Computed values

With r2SCAN, we obtain for GaSi5 (gallium silicide) in Cmc21, No. 36 a mean atomic volume of 20.2 Å3/atom. Calculations on Co2Zn3Sb4 (cobalt zinc antimonide) in C2/c, No. 15 with r2SCAN+rVV10 yield a mean atomic volume of 18.8 Å3/atom. Calculations on Ge3MoN3 in P63/mmc, No. 194 with r2SCAN yield a mean atomic volume of 13.4 Å3/atom. With r2SCAN, we obtain for Ta2Au2Ge (tantalum gold germanide) in I4/mmm, No. 139 a mean atomic volume of 18.5 Å3/atom. When Bi2O3 (Pccn) is measured, the volume is 17.62 Å³/atom (293 K, diffraction). Calculations on ε-bismuth oxide in Pccn, No. 56 with r2SCAN+rVV10 yield a mean atomic volume of 17.3 Å3/atom. With r2SCAN+rVV10, we obtain for Bi2NiSiS6 in P21/c a mean atomic volume of 22.0 Å3/atom. With r2SCAN+rVV10, we obtain for CuPdTe3 (copper palladium telluride) in P21/m, No. 11 a mean atomic volume of 24.6 Å3/atom. Calculations on Mn3FeV2F12 (manganese iron vanadium fluoride) in Cmm2, No. 35 with r2SCAN+U yield a mean atomic volume of 12.8 Å3/atom.